Computed values

LDA predicts that I(Te) in BiSbSe2Te (R3m) (1 out of 7) (remark: doubtful: it includes the strain energy of another functional's geometry) has a substitutional energy of -0.26 eV.
PBE+D3(BJ) gives TiSnS3Se (P3m1) a lattice parameter along the a axis of 3.557 angstrom and a lattice parameter c of 11.66 angstrom.
r2SCAN+D3(BJ) predicts that Na6B2Se5S (P1) has a conduction-band effective mass of 1.49 m_0.
PBEsol gives scheelite ThGeO4 an average volume per atom of 12.6 Å³ per atom. Measurements on ThGeO4 (I41/amd) find a volume of 14.24 Å³/atom (diffraction).
LDA predicts that CuO (P42/mmc) has a density of electronic states g(E) within roughly 0.2 eV on either side of the Fermi level of 0.565 states/eV per atom and a ⟨vF⟩ of 2.937 10⁵ m/s.
PBEsol predicts that SnGe5N8 (Pm) has an average volume per atom of 13.0 Å³ per atom.
PET-OMat-S (machine-learned potential) gives a (001)-oriented WCoP surface (Pnma) (13.4 Å thick) a surface formation energy of 2.31 J/m2.
PBEsol gives V(Al)^{0} in AlBSb2 (R3m) (28-atom supercell, referenced to the pure elements) a defect formation enthalpy ΔHf of 0.36 eV.
r2SCAN predicts that a (001)-oriented InCl surface (Cmcm) (9.0 Å thick) has a surface formation energy of 0.13 J/m2.
PBEsol predicts that a (100)-oriented MnP-type CoP surface (10.0 Å thick) has a surface formation energy of 2.33 J/m2.
vdW-DF predicts that a neutral S vacancy (next to 3 Ta) in TaWS4 (P-6m2) (24-atom cell, from the pure elements) (remark: doubtful: it includes the strain energy of another functional's geometry) has a defect formation enthalpy ΔHf of 2.67 eV.
PBE predicts that a (11-20)-oriented Al2PAs surface (R3m) (11.9 Å thick) has a mean distance to the closest neighbouring atom of 2.389 angstrom, a film thickness (nucleus to nucleus) of 10.61 angstrom and a shortest interatomic distance of 2.336 angstrom.
r2SCAN gives Zn(Au) (site 2 of 3) in Sn6CuAu5 (P-3m1) (dopant: Zn, 20%) a lattice parameter along the a axis of 4.348 angstrom, a lattice parameter c of 16.13 angstrom, a ⟨d⟩ from the doped site to its 8 NNs of 2.772 angstrom and a relative change in mean atomic volume of -0.825 %.
PBE gives the (100) surface of AlPO4 (I-4) (7.6 Å film) an IP of 8.38 eV.
PBEsol gives a (110)-oriented B2 AlIr surface (Pm-3m) (4.2 Å thick) a surface formation energy of 2.43 J/m2.
PBEsol gives B(Si) in GeSiN2O (P2_1) (dopant: B, 16.7%) a net magnetic moment of the simulation cell (spin only) of 1 μB and a highest spin magnetic moment among all atomic sites of 0.212 μB.
PBE gives Si(Ga) in GaLi2PTe (P4/mmm) (dopant: Si, 25%) a lattice parameter along the a axis of 3.618 angstrom, a lattice parameter c of 7.746 angstrom, a ⟨d⟩ from the doped site to its 4 NNs of 2.413 angstrom and a relative change in mean atomic volume of -0.939 %.
PBE+D3(BJ) gives Al4CuZnO8 (F-43m) a highest spin magnetic moment among all atomic sites of 0.608 μB.
PBE+D3(BJ) gives a two-dimensional (2D) nanosheet of Bi2BrI5 (Cm) (1L) a mean distance to the closest neighbouring atom of 3.021 angstrom, a thickness t measured between outermost atomic centres of 3.697 angstrom, a lattice parameter along the a axis of 7.524 angstrom and a b-axis lattice constant of 12.90 angstrom.
PBEsol predicts that V(Cu)^{0} in Al2CuCo (P4/mmm) (32-atom host supercell) has a mean radial displacement of the defect's first coordination shell (positive outward) of -0.020 angstrom and a largest host-atom relaxation distance of 0.054 angstrom.
PBE predicts that a (10-10)-oriented WZ InP surface (3.6 Å thick) has an electron affinity of 3.38 eV. Experiment gives InP (F-43m) an electron affinity of 4.4 eV (approximate value).
PET-MAD-S 1.6+D3(BJ) (machine-learned potential) predicts that the (0001) surface of GaAlO3 (R-3) (4.4 Å film) has a surface formation energy of 1.52 J/m2.
PBE gives a (100) thin film of CrO2 (about 9 Å thick, with selenium in place of the outermost oxygen) a work function Φ of 5.37 eV.
WC gives the (110) surface of Nb (Im-3m) (7.0 Å film) (remark: doubtful: it includes the strain energy of another functional's geometry) a surface formation energy of 2.40 J/m2. Experimentally, Nb (Im-3m) has a mean surface energy of 2.21 J/m² (at melting point, in vacuum, zero creep).
PBE+D3(BJ) gives a (100)-oriented alpha-PbO2-type GeO2 surface (6.5 Å thick) an electron affinity of 6.24 eV.
optB88-vdW predicts that a (110)-oriented fcc Pd surface (12.3 Å thick) has a work function Φ of 5.15 eV. In experiments on the (110) surface of Pd (Fm-3m), the work function is 5.07 eV (single crystal, (110) face, recommended from several methods).
PBEsol predicts that the (001) surface of IrS2 (Pa-3) (11.3 Å film) has a density of electronic states g(E) within roughly 0.2 eV on either side of the Fermi level of 0.356 states/eV per atom.
PBE+D3(BJ) predicts that Sb(i)^{0} in Sb4SeTe5 (C2/m) (30-atom host supercell) has a largest host-atom relaxation distance of 0.375 angstrom.
r2SCAN+D4 gives As(O) (site 1 of 2) in ZnMg2O3 (Immm) (dopant: As, 6.67%) a net magnetic moment of the simulation cell (spin only) of 1 μB and a highest spin magnetic moment among all atomic sites of 0.286 μB.
MACE-MPA-0 (machine-learned potential) predicts that a (11-20)-oriented NiTeSe surface (P3m1) (7.4 Å thick) has a surface formation energy of 0.60 J/m2.
PBEsol gives N(O) (site 3 of 3) in Ruddlesden–Popper V2Sr3O7 (dopant: N, 7.14%) (remark: doubtful: the average over energy may be far from the value at the Fermi level itself, and can even change the other way) a density of electronic states g(E) within roughly 0.4 eV on either side of the Fermi level of 0.269 states/eV per atom.
LAK predicts that Sc6YN7 (C2/m) (remark: doubtful: it includes the strain energy of another functional's geometry) has a formation energy of -2.04 eV per atom.